PBEsol run on MgGdGa (P-62m, No. 189), (10-10) surface, d_slab = 6.3 Å finished: maximum spin magnetic moment on a single atom = 7.087 μB
AM05 run on Ru3HgC (R-3m) finished: maximum spin magnetic moment on a single atom = 0.000 μB
WC run on GeCrTe3 (R-3, No. 148), atomically thin sheet, 2-layer-thick film finished: maximum spin magnetic moment on a single atom = 3.154 μB
LDA run on nickel hexathiohypodiphosphate (NiPS3) (C2/m, No. 12), atomically thin sheet, 1 layer thick (remark: not the ground state) finished: maximum spin magnetic moment on a single atom = 1.026 μB
mBJ run on SnGe3Si2N8 (R3m, No. 160), substitutional Al on the Si site (6-fold site), 1/4 substitution finished: maximum spin magnetic moment on a single atom = 0.105 μB
HSE06 run on MnPS3 (C2/m), sheet, 1 layer (remark: not the ground state) finished: maximum spin magnetic moment on a single atom = 4.501 μB
PBEsol run on fcc nickel finished: maximum spin magnetic moment on a single atom = 0.674 μB; vs experimental value: ordered moment = 0.62 μB (for Ni, neutron scattering)
PW91+U run on Ba2MnO3 (C2/c, No. 15) (remark: not the ground state) finished: maximum spin magnetic moment on a single atom = 4.456 μB
HSE06 run on CdFeBr4 (C2/m, No. 12), atomically thin sheet, 1 layer thick finished: maximum spin magnetic moment on a single atom = 3.671 μB
PBE+U run on CdCuAl4O8 (F-43m, No. 216) finished: maximum spin magnetic moment on a single atom = 0.516 μB, E_mix (ref. CuAl2O4 and CdAl2O4, both Fd-3m) = 16.60 meV atom⁻¹
HSE03 run on spinel iron thiochromite finished: maximum spin magnetic moment on a single atom = 3.370 μB; vs experimental value: ordered moment = 3.69 μB (for Fe, 4 K, neutron powder diffraction)
HSE06 run on chromic iodide (CrI3), atomically thin sheet finished: maximum spin magnetic moment on a single atom = 3.155 μB
PBE run on TiBrCl (P4/nmm), (100) surface, 6.9 Å film finished: maximum spin magnetic moment on a single atom = 1.654 μB
r2SCAN run on GeSi9 (R3m, No. 160), substitutional Ga on the Si site (site 5 of 9), 1/36 substitution (remark: doubtful) finished: maximum spin magnetic moment on a single atom = 0.042 μB
PBEsol run on CoNi2Cu3 (P3m1, No. 156), substitutional Ga on the Ni site (next to 6 Cu and 6 Ni), 25% Ga-doped finished: maximum spin magnetic moment on a single atom = 1.621 μB
optB88-vdW run on MnBi2Te4 (R-3m, No. 166), atomically thin sheet, 1 layer thick finished: maximum spin magnetic moment on a single atom = 4.423 μB
PBE run on Rb2NaCoF6 (Fm-3m, No. 225) finished: maximum spin magnetic moment on a single atom = 3.098 μB
HSE06 run on rubidium hydride (RbH) (I4/mmm, No. 139), neutral Rb-site vacancy, (001)-oriented, in-plane biaxial strain of -2%, supercell size 32 atoms finished: maximum spin magnetic moment on a single atom = 0.098 μB
LDA run on MnGeCl6 (R3, No. 146), atomically thin sheet, 2-layer-thick film finished: maximum spin magnetic moment on a single atom = 4.274 μB
PBE run on V2TaNbO8 (C222) finished: maximum spin magnetic moment on a single atom = 1.757 μB, E_mix (ref. VNbO4 and VTaO4, both I-4m2) = 1.659 meV atom⁻¹
PBEsol run on gadolinium oxyselenide (Gd2O2Se) (I4/mmm, No. 139), (101) surface, d_slab = 7.3 Å finished: maximum spin magnetic moment on a single atom = 6.775 μB
PBE run on YScGa4N6 (Cm, No. 8), substitutional C on the N site (site 3 of 4), 5.56% C-doped finished: maximum spin magnetic moment on a single atom = 0.294 μB
LDA run on GeSi6 (Cm, No. 8), neutral Si-site vacancy (site 1 of 12), supercell of 42 atoms finished: maximum spin magnetic moment on a single atom = 0.001 μB
PBEsol run on NiO (R-3m), Li substituting for Ni, 1 in 14 finished: maximum spin magnetic moment on a single atom = 1.257 μB